DFT results

At the rSCAN level, AuPt [P4/mmm, #123] (SL with (m, n) = (1, 1)) shows a direction-averaged Drude plasma frequency of 7.057 eV, a ħω_p,ab of 7.312 eV, an intraband plasma frequency ω_p (E ∥ c) of 6.517 eV, an orientation-averaged ρλ product of 8.085 10⁻¹⁶ Ω m², an ab-plane ρ × λ of 7.341 10⁻¹⁶ Ω m² and an out-of-plane (c-axis) ρλ product of 10.14 10⁻¹⁶ Ω m².
At the PBE+D3(BJ) level, a sheet of SiTe2 (two layers, turned 180°, Te over Te) shows a density of states N(E) averaged over approximately E_F ± 0.2 eV of 0.454 states/eV per atom and an interlayer binding energy E_b of the two sheets of 0.263 J/m2.
At the PBEsol level, hexagonal lanthana shows a cell volume per atom of 16 Å3/atom. When La2O3 (Ia-3) is measured, the volume is 18.62 Å³/atom (diffraction).
At the rev-vdW-DF2 level, W₂Mo₂SeTe₇ [Pm, #6] (SL with (m, n) = (2, 2)) shows a mean separation ⟨d⟩ between molybdenum and its 6 closest neighbors of 2.708 angstrom and a mean separation ⟨d⟩ between tungsten and its 6 closest neighbors of 2.714 angstrom.
At the PBE level, Zn3Cd3S2Se2Te2 [Pc] (2 + 2 superlattice) shows a hole effective mass m_h* harmonically averaged over directions of 0.192 m_e.
At the PBE level, GaInSb₂ [P3m1, #156] shows an E_f of -0.1 eV atom⁻¹.
According to HSEsol, a 2D sheet of platinum diselenide (two stacked monolayers, same orientation, selenium above deeper-lying selenium) has an ionisation energy of 5.3 eV.
At the LDA level, ZnMgS₂ [P3m1, #156] shows a hole effective mass m_h* harmonically averaged over directions of 0.458 m_e.
At the HSE06@PBE level, a sheet of Sb2SeTe2 (two layers, parallel, Te over Sb) shows a calculated minimum direct band gap of 0.732 eV.
According to PBEsol, BiSnNi₂ [P3̄m1, #164] (SL with (m, n) = (2, 2)) has a bulk modulus of 117 GPa.
At the optB88-vdW level, PtNiCo₂Ge₂Si₂ [P4mm, #99] (SL with (m, n) = (2, 2)) (remark: doubtful) shows a density of states N(E) averaged over approximately E_F ± 0.4 eV of 0.512 states/eV per atom and a spin polarisation of the electronic states near the Fermi level of -8.37 %.
At the PBE+D3(BJ) level, a 2D sheet of tin diselenide shows an E_f of -0.3 eV atom⁻¹.
According to TPSS, Pb2CSn [P63mc] (remark: doubtful: it includes the strain energy of another functional's geometry) has an E_f of 0.8 eV atom⁻¹.
At the PBEsol level, InGaNAs [Pc] (2 + 2 superlattice) shows a cell volume per atom of 19 Å3/atom.
According to SevenNet-l3i5 (machine-learned potential), GaBNAs [P3m1] has an elastic constant C44 of 34.74 GPa and an ω_max(Γ) of the simulation cell of 743.6 cm^-1.
At the TPSS level, Sr2TiRuO6 [P4/mmm] (remark: doubtful) shows a total magnetic moment per atom of 0.0 μB per atom.